DFT results

compound & symmetry & system & functional & remark & result & observed \\
\hline
Cu$_2$TiSeTe$_2$ & Cmc2$_1$, orthorhombic & - & SevenNet-0 (machine-learned potential) & - & lowest Γ-point phonon frequency excluding acoustic modes (imaginary reported as negative) 43.77 cm⁻¹ & - \\
BaCaTi2O6 & Pmm2 & +2.4% biaxial strain in the (100) plane & HSE & - & calculated band gap 4.0 eV & - \\
Sr2CaMgCu4Sb4 & C2/m & -0.5% biaxial strain in the (001) plane & r²SCAN & - & cell volume per atom 24 Å³/atom & - \\
Ba$_2$PtNiSb$_2$ & P$\bar{6}$m2, hexagonal & - & GGA-PBEsol & - & cell volume per atom 28 Å³/atom & - \\
LaRuAuGa2 & P4/nmm & - & MACE-MPA-0 (machine-learned potential) & doubtful: it relaxed to a cell whose proportions differ from the given one's by over 8% & cell volume per atom 21 Å³/atom & - \\
MgHg$_2$Pb$_2$Te$_5$ & Imm2, orthorhombic & - & r²SCAN & - & cell volume per atom 40 Å³/atom & - \\
NbIrGe & P$\bar{4}$2m, tetragonal & - & GAM & - & cell volume per atom 19 Å³/atom & NbIrGe (Pnma): volume = 15.52 Å³/atom (diffraction) \\
Ir$_3$Zn$_4$ & R$\bar{3}$m, rhombohedral & - & HSE & - & cell volume per atom 15 Å³/atom & - \\
monoclinic HfO$_2$ & P2$_1$/c, monoclinic & - & LMBJ & - & calculated band gap 6.0 eV & band gap = 5.7 eV (monoclinic) \\
Y$_2$Si$_2$O$_7$ & Fd$\bar{3}$m, cubic & - & r²SCAN & - & cell volume per atom 10 Å³/atom & Y2Si2O7 (C2/m): volume = 12.91 Å³/atom (100 K, diffraction) \\
Ta$_2$GaC & R$\bar{3}$m, rhombohedral & - & MS2 & - & density of states within about 0.2 eV of the Fermi energy 0.450 states/eV per atom; ⟨v$_F$⟩ 5.125 10⁵ m/s & - \\
CrZr$_2$NbN$_4$ & I$\bar{4}$m2, tetragonal & spins ferromagnetic & GGA-PBEsol & - & a-axis length 4.437 Å; lattice constant c 8.786 Å; theoretical density 7.361 g/cm³; average distance from each atom to its closest neighbor 2.159 Å & - \\
Cd$_7$S$_2$Se$_2$Te$_3$ & R3m, rhombohedral & - & r²SCAN & - & theoretical density 5.417 g/cm³; average distance from each atom to its closest neighbor 2.658 Å; a-axis length 4.416 Å; lattice constant c 75.79 Å; mean distance d$_{avg}$ of the 4 nearest atoms from the Cd site 2.709 Å & - \\
Ba$_3$Sr$_3$Pb$_2$SbGe$_3$ & C2, monoclinic & +2% biaxial strain in the (010) plane & HSE & - & calculated band gap 0.0 eV & - \\
LaRh$_2$O$_6$ & P$\bar{3}$1m, trigonal & -1.2% biaxial strain in the (10-10) plane & PBEsol+DMFT & - & largest persistent d-electron local moment in the paramagnet 0.553 μ_B; maximum short-time (τ = 0) d-shell moment 1.490 μ_B; m*/m$_{band}$ 1.461 & - \\
ordered Hf$_{0.5}$Zr$_{0.5}$IrCoCd & P$\bar{4}$m2, tetragonal & - & GGA-PBEsol & without LO-TO splitting & top zone-centre optical mode 219 cm⁻¹ & - \\